When K2NiPbO4 (P2/m, monoclinic) (FM ordering) is calculated with r²SCAN, the formation energy per atom is -1.31 eV atom⁻¹.
When BaSrCl4 (P4/mmm, tetragonal) is calculated with PET-MAD-S 1.6 (machine-learned potential) (remark: without LO-TO splitting), the top zone-centre optical mode is 206 1/cm.
We ran MACE-MPA-0 (machine-learned potential) on Ni7Ga3 (C2/m) and found that its average volume per atom is 11.6 Å³/atom.
When C8H6N2O2Te4 (P-1, triclinic) (biaxial ε∥ = +2%, (010) plane) is calculated with HSEsol (remark: doubtful: the k-mesh, or the interpolation on it, may be too coarse), the computed smallest direct gap is 0.320 eV.
We ran PBEsol on NdGeSi (Cmcm) and found that its net spin moment is 1.08 μB per atom.
When V3PO7 (R3m, rhombohedral) (120° spin structure) is calculated with HSE06, the computed energy gap is 3.20 eV.
When C6H7ClO3 (P1, triclinic) is calculated with LDA (remark: doubtful: it includes the strain energy of another functional's geometry), the formation energy per atom is -0.37 eV atom⁻¹.
When CoPtO4 (I41md, tetragonal) (FM ordering) is calculated with PBEsol, the net spin moment is 0.25 μB per atom.
When V5RuGe2 (P-4m2) is calculated with AM05, the N(E) within ~0.2 eV of EF is 0.561 states/eV per atom.
When Pb2SeTe (P4/mmm, tetragonal) is calculated with HSE06, the computed energy gap is 0.54 eV. When PbSe0.5Te0.5 (alloy, Fm-3m) is measured, the band gap is 0.3 eV (300 K, optical gap).
When KGeO (I4/mmm, tetragonal) is calculated with HSE06 (remark: doubtful: it includes the strain energy of another functional's geometry), the formation energy per atom is -0.84 eV atom⁻¹.
We ran r2SCAN+D3(BJ) on Hg2SO4 (P2/c, monoclinic) and found that its shortest center-to-vertex distance in the Hg coordination polyhedron is 2.214 Å and its first-shell Hg bond distance (max.) is 2.214 Å.
When Pb2Hg2STe3 (C2/m, monoclinic) is calculated with r²SCAN, the computed energy gap is 0.00 eV.
When Hf3Zr3N2 (R32, rhombohedral) (external pressure of 6 GPa) is calculated with N12, the average volume per atom is 16.5 Å³/atom.
When CdGeP2 (Amm2, orthorhombic) is calculated with LDA (remark: doubtful: it includes the strain energy of another functional's geometry), the energy per atom referenced to the I-42d atomic arrangement is 111.2 meV per atom.
When LaZrNO2 (Pmma) is calculated with PBEsol, the average volume per atom is 14.2 Å³/atom.
We ran r²SCAN on Hf2TiVO8 (Pmmn, orthorhombic) and found that its computed energy gap is 0.21 eV.
We ran PBEsol on La2YCu3O6 (C2/m, monoclinic) (biaxial ε∥ = -1.5%, (001) plane) (remark: doubtful) and found that its average electron effective mass is 0.70 m_e.
When Fe3PtPdNi7 (Pmmm, orthorhombic) is calculated with AM05, the net spin moment is 1.15 μB per atom.
When HRhS2 (Pmn21, orthorhombic) is calculated with r2SCAN+D3(BJ), the average volume per atom is 15.6 Å³/atom.
We ran PBEsol on Rb2MgGeS4 (I-42m, tetragonal) and found that its hole effective mass (harmonic mean over directions) is 0.766 m_e, its shear modulus (VRH average) is 14.11 GPa, its modulus of elasticity (Hill average) is 35.98 GPa, its C11 is 48.59 GPa and its C12 is 10.85 GPa.
We ran LDA on CuSnBi (R-3m, rhombohedral) (external pressure of 3 GPa) and found that its average volume per atom is 22.4 Å³/atom.
We ran HLE17 on CrPt12Zn3 (P4/mmm, tetragonal) (biaxial ε∥ = -1.5%, (001) plane) and found that its net spin moment is 0.25 μB per atom.
We ran TM on LiO (P63/mmc, hexagonal) (initial structure: wurtzite) and found that its formation energy per atom is -0.96 eV atom⁻¹. Experimentally, Li2O2 (hexagonal, P63/mmc) has a formation enthalpy of -632.62 kJ/mol, or -1.6392 eV/atom (298 K).
When Ga4Al4Se7S (P3m1) is calculated with B3PW91, the computed energy gap is 2.35 eV.
When Mg6TiO8 (Fm-3m, cubic) is calculated with HSE06, the computed energy gap is 5.55 eV.
When TiNb3Ga4 (Pmm2) (+1% biaxial strain in the (001) plane) is calculated with r²SCAN, the computed energy gap is 0.00 eV.
We ran HSE06 on AuTl (Pnma, orthorhombic) and found that its wavenumber of the lowest-lying optical phonon at the Brillouin zone centre (negative if imaginary) is 23.29 1/cm.
When Mn2Fe3Ni3 (R-3m, rhombohedral) is calculated with PET-OMat-S (machine-learned potential), the bulk modulus K is 116 GPa.
We ran r2SCAN+D3(BJ) on InGa3Tl4Se8 (P3m1, trigonal) ((0001) in-plane biaxial strain of +1%, no out-of-plane cell relaxation) (remark: doubtful: the gap is so narrow that the bands may be crossed or inverted) and found that its computed energy gap is 0.06 eV.
We ran MACE-MPA-0 (machine-learned potential) on Cd3SbBr3 (Pm, monoclinic) and found that its wavenumber of the lowest-lying optical phonon at the Brillouin zone centre (negative if imaginary) is 18.36 1/cm.
We ran GAM on D019 Fe3Ga (P63/mmc) (-1.5% biaxial strain in the (0001) plane) and found that its N(E) within ~0.2 eV of EF is 0.967 states/eV per atom, its degree of spin polarisation around EF is -59.17 %, its maximum atom-resolved spin moment is 2.606 μ_B, its E(ε) − E(0) is 6.375 meV per atom and its average in-plane normal stress (+ tensile, − compressive) is -4.897 GPa. Measurements on unstrained Fe3Ga (Fm-3m) find an ordered moment of 1.5 μB (for Fe, 298 K, site A).